Simulation summary

Compound; Space group; Case; Theory; Remark; Work function [eV]; experiment
marcasite-type RuP2; Pnnm; (100) surface, 12.8 Å film; r2SCAN; -; 5.00; -
ScAu3(0001) surface; P6_3/mmc, hexagonal; 12.0 Å film; r2SCAN; -; 4.37; -
MnPtSb; F-43m; (110) surface, 4.4 Å film; LDA; -; 4.57; -
TaAs (tantalum arsenide); I4_1md, tetragonal; (1 1 0) surface, 4.9 Å film; rSCAN; -; 4.70; -
RuCoGeSi; P21; (100) surface, 4.6 Å film; r2SCAN; doubtful; 4.50; -
4Ha-niobium diselenide; -; 2D sheet, 2 layers; PBE+D3(BJ); -; 5.56; NbSe2 (P63/mmc): work function 5.9 eV
TeSe(0 0 1) surface; P4/mmm, tetragonal; 9.4 Å film; MS2; -; 4.42; -
AgCuSn(0 0 1) surface; I4/mmm, tetragonal; 6.4 Å film; PBEsol; -; 4.04; -
AlB2; P6/mmm; (11-20) surface, 6.0 Å film; LDA; -; 5.05; -
IrCu(1 1 0) surface; P4/mmm, tetragonal; 15.0 Å film; r2SCAN; -; 5.20; -
rutile molybdenum dioxide(0 0 1) surface; -; 4.0 Å film; r2SCAN; doubtful; 3.40; MoO2 (P21/c): work function 5.9 eV (photoemission spectroscopy)
rock salt zirconium nitride(0 0 1) surface; Fm-3m, cubic; 13.7 Å film; PBE; -; 2.31; ZrN (Fm-3m): work function 3.9 eV